DFT results

θ-tantalum mononitride (#187) by PET-OMAD-S (machine-learned potential) → B0 314 GPa [observed: bulk modulus 351 GPa (powder, in situ high-pressure X-ray diffraction)]